Simulation summary

According to GLLB-SC, germanium disulphide in I-42d has a calculated smallest direct gap of 4.455 eV.

At the r2SCANh level, MgScAlTe4 in I-4 (-0.5% uniaxial strain along [110]) shows a calculated smallest direct gap of 2.551 eV.

According to GLLB-SC, Ca2HgC3N6 in C2/m has a calculated smallest direct gap of 3.062 eV.

At the AM05 level, SrMg2P2O8 in R-3 (on the lattice of SrMg2As2O8) shows a calculated smallest direct gap of 4.943 eV.

According to DFT-HSE06, BaSrAg2Au2Sn2Se8 in P2 (-1% biaxial strain in the (001) plane) has a calculated smallest direct gap of 1.311 eV, an E(ε) − E(0) of 0.664 meV atom⁻¹ and a mean biaxial stress (tension positive) of -0.362 GPa.

At the DFT-PBEsol level, β-trilithium tantalate in C2/c shows a calculated smallest direct gap of 4.568 eV. Measurements on Li3TaO4 (C2/c) find a smallest direct gap of 4.85 eV (diffuse reflectance).

According to HISS, C2H7N3O2 in P-1 has a calculated smallest direct gap of 5.709 eV.

At the HSEsol level, ordered CuIn0.5Ga0.5S2 in I-42m (at 6 GPa) shows a calculated smallest direct gap of 1.627 eV.